DFT results

Pb2HfSnO6 (I4mm) | DFT (PBEsol) | calculated smallest direct gap: 2.622 eV
MgZnO2 (P3m1) | DFT (r2SCAN) | volume: 11.8 Å³ per atom
Fe2Co3Pt3 (P-4m2), under +4.5% shear between [001] and [100] | DFT (PBEsol) | mean distance to the nearest neighbour: 2.517 Å | shortest distance from Fe to its first shell of neighbours: 2.489 Å | longest distance from Fe to its first shell of neighbours: 2.736 Å
SrAgSF (P4/nmm), -3.6% uniaxial strain along [001] | PBEsol+D3(BJ) | calculated smallest direct gap: 1.457 eV
In5P2As3 (Imm2), biaxially strained by -1% in the (010) plane | GFN1-xTB (tight binding) | energy relative to the unstrained cell: 1.455 meV/atom | mean in-plane stress, positive in tension: -0.839 GPa
YScAl2O6 (P-3m1), biaxially strained by +2.4% in the (10-10) plane | DFT (PBEsol) | volume: 11.3 Å³ per atom
InBi (P4/nmm), biaxially strained by +1.5% in the (001) plane | DFT (PBE) (remark: doubtful: the k-mesh, or the interpolation on it, may be too coarse) | mean Fermi velocity: 6.185 10⁵ m/s
SiGe (P3m1), uniaxial strain ε = -2% along [0001] | PET-OMAD-S (machine-learned potential) | lowest optical phonon at the zone centre (negative if imaginary): 58.08 cm⁻¹
Ba3Zr2S4Te3 (I4mm), at a pressure of 6 GPa | DFT (PBE) | lattice constant a: 4.948 Å | lattice constant c: 28.09 Å | density: 5.340 g/cm³ | mean distance to the nearest neighbour: 2.709 Å | shortest distance from Zr to its first shell of neighbours: 2.312 Å | longest distance from Zr to its first shell of neighbours: 2.657 Å
In3AlGa2P6 (P31m), biaxially strained by +2% in the (0001) plane | HSE06@PBE | calculated band gap: 1.54 eV
Ba3ZrSn2O9 (P4/mmm), uniaxial strain ε = +0.5% along [001] | HSE06@PBE | calculated smallest direct gap: 3.404 eV
SrBaZr2O6 (Pmm2) | DFT (PBE) | volume: 14.9 Å³ per atom
Mg3Zn4S2Se5 (R3m) | PET-OMAD-S (machine-learned potential) | shear modulus (Hill average): 21.12 GPa | Young's modulus (Hill average): 56.44 GPa | elastic constant C11: 92.55 GPa | elastic constant C12: 42.02 GPa | elastic constant C13: 35.81 GPa | elastic constant C33: 104.0 GPa
MnCoP (P-62m), biaxially strained by -1.2% in the (0001) plane | DFT (PBE) | magnetic moment: 1.01 μB per atom; vs observed: unstrained MnCoP (Pnma): net moment 1.01 μB/atom (from the magnetisation)
BN, two-dimensional structure | rSCAN | ionization energy: 6.10 eV
hexagonal NiSb | DFT (PBEsol) | density of states within about 0.2 eV of the Fermi level: 0.546 states/eV per atom | mean Fermi velocity: 5.823 10⁵ m/s
PbSrSn2O6 (Fm-3m) | MACE-MPA-0 (machine-learned potential) (remark: without LO-TO splitting) | highest zone-center phonon: 737 cm⁻¹
Pb4S3Se (P2/c) | mBJ (remark: doubtful) | electron effective mass: 0.22 electron masses
AgGaSeTe (P4mm) | DFT (PBEsol) | density of states within about 0.2 eV of the Fermi level: 0.543 states/eV per atom | mean Fermi velocity: 5.569 10⁵ m/s
Cs2AgSbI6 (P4/mmm) | DFT-LDA | calculated band gap: 0.00 eV
GeTeO4 (Cmmm), at a pressure of 15 GPa | DFT (PBEsol) (remark: doubtful) | shortest distance from Ge to its first shell of neighbours: 1.849 Å
Au4AgIn2Sn (Pmm2) | DFT (r2SCAN) | volume: 20.7 Å³ per atom
TiO2 (P3221) | DFT (PBEsol) (remark: doubtful: it includes the strain energy of another functional's geometry) | formation energy: -2.97 eV per atom; vs observed: TiO2 (rutile, P42/mnm): formation enthalpy -944 kJ/mol (298 K)
Ga-I, biaxially strained by +0.5% in the (100) plane | DFT (PBEsol) | lattice constant b: 7.670 Å | lattice constant c: 4.499 Å; vs observed: Ga (Cmce): a = 4.511, b = 7.645, c = 4.517 Å (diffraction, on the paper's own axes)